compound  symmetry  case  method  remark  result  measured
tungsten dinitride (WN2)  Fd-3m  +2.4% biaxial strain parallel to (001)  r²SCAN  -  atomic volume 26 Å³/atom  unstrained WN2 (R-3m): volume = 13.18 Å³/atom (diffraction)
ordered Mg0.5Zn0.5O  P4/nmm  -  GGA-PBEsol  -  calculated band gap 1.9 eV  Mg0.5Zn0.5O (alloy): band gap = 4.5 eV (film, metastable solid solution)
Hg3Pb3SeTe5  Pmm2  -  OFR2  doubtful: it includes the strain energy of another functional's geometry  formation energy -0.2 eV atom⁻¹  -
Al2In2AsBi3  Pmm2  -  SevenNet-l3i5 (machine-learned potential)  -  modulus of rigidity (Hill average) 11.12 GPa; VRH-averaged elastic modulus E 30.40 GPa; highest zone-center phonon frequency of the computed cell 271.9 cm^-1; E_mix (ref. Al4AsBi3 and In4AsBi3, both Pmm2) 2.542 meV per atom; polycrystalline Poisson's ratio ν (Hill average) 0.367; longitudinal sound velocity v_l (polycrystalline) 2.981 km/s  -
Lu2C3N6  C2/m  -  GGA-PBEsol  -  calculated lowest direct bandgap 2.616 eV  -
B2NP  P-4m2  at 8 GPa  TPSSh  -  calculated lowest direct bandgap 1.036 eV  -
SiTe2  I-42d  -1.6% uniaxial strain along [001]  HSE  -  calculated lowest direct bandgap 2.238 eV  -
wolframite-type scandium orthotantalate  P2/c  +1% strain applied along the [100] axis  GGA-PBEsol  -  lowest optical phonon frequency at Γ (imaginary shown as negative) 112.2 cm^-1; mean electronic dielectric constant ε_∞ 5.110; directionally averaged long-wavelength refractive index 2.261  -
Po3Se4S2  P1  -  PET-MAD-S 1.6+D3(BJ) (machine-learned potential)  -  atomic volume 29 Å³/atom  -
ordered Mg0.4Zn0.6S  Imm2  -  HSE  -  calculated band gap 3.7 eV  -
AgAu  C2/m  -  HSEsol  -  calculated band gap 0.0 eV  -
CuCo3MnZr  R3m  -  PBEsol+DMFT  -  calculated band gap 0.0 eV  -
barium difluoride (BaF2)  P-62m  -  r²SCAN  -  atomic volume 18 Å³/atom  BaF2 (Fm-3m): volume = 19.86 Å³/atom (diffraction)
Al3InN3As  Pm  -  rMS-RPBEl  -  atomic volume 14 Å³/atom  -
ordered Sc0.25In0.25Al0.5N  R-3m  -2.4% biaxial strain parallel to (0001)  HSE  -  calculated band gap 2.5 eV  -
SrGaP  P4/nmm  -  MS-B86bl  -  DOS within ~0.2 eV of E_F 0.181 states/eV per atom  -
AlLaCl6  Fm-3m  -  GGA-PBEsol  -  calculated band gap 3.8 eV  -
LaRhSi3  I4mm  -  r²SCAN  -  formation energy -0.9 eV atom⁻¹  -
cubic CaFeO3  Pm-3m  on the lattice of SrFeO3  MS-B86bl  -  DOS within ~0.2 eV of E_F 0.207 states/eV per atom; spin polarisation in the vicinity of the Fermi level -16.94 %; largest local magnetic moment (spin contribution) 3.129 μB  CaFeO3 (Pnma): ordered moment = 3.5 μB (for Fe, the larger of two Fe moments, in a spiral model, at 15 K, by neutron diffraction, on a powder)
perovskite AlTi3C  -  +2.4% biaxial strain parallel to (001)  r²SCAN  -  lowest optical phonon frequency at Γ (imaginary shown as negative) 206.1 cm^-1  -
ordered Hf1.5Zr0.5CN  P-6m2  -  r2SCAN+rVV10  -  atomic volume 12 Å³/atom  -
Li4RaSb2  R-3m  -  GGA-PBEsol  -  atomic volume 25 Å³/atom  -
Ni2PtMn  P4/mmm  -  r²SCAN  -  atomic volume 13 Å³/atom  -
InLu2La  P4/mmm  -  HSE  -  calculated band gap 0.0 eV  -
CdSr2Ba  I4/mmm  -  HSE  -  calculated band gap 0.0 eV  -
yttrium platinum antimonide (YPtSb)  F-43m  -2.25% strain applied along the [111] axis  r2SCAN0  -  calculated band gap 1.4 eV  unstrained YPtSb (F-43m): band gap = 0.16 eV (high-temperature resistivity)
NiIrSi2  Pmc2_1  -  PBEsol+DMFT  -  largest paramagnetic-state d-shell local moment at long times 0.024 μB; largest instantaneous d-electron local moment 0.976 μB; quasiparticle mass enhancement factor m*/m_b 1.060  -
Zn2SrCs2Se3S  Cm  -  PET-OMat-S (machine-learned potential)  -  formation energy -1.2 eV atom⁻¹  -
IrCuAl4  I422  -  rSCAN  -  DOS within ~0.2 eV of E_F 0.336 states/eV per atom  -
BiPb2Sr  P4/mmm  +1.6% (110) biaxial strain, out-of-plane dimension fixed  GGA-PBEsol  -  lowest optical phonon frequency at Γ (imaginary shown as negative) 28.24 cm^-1  -
LiGdO2  R-3m  -  HSE  -  formation energy -2.8 eV atom⁻¹  -
Pt2Mo-type Ni2V  -  +3% strain applied along the [001] axis  HSE12s  -  DOS within ~0.2 eV of E_F 0.620 states/eV per atom; mean carrier speed at the Fermi energy 4.889 10⁵ m/s; E(ε) − E(0) 6.548 meV per atom; uniaxial stress σ (positive in tension) 6.182 GPa  -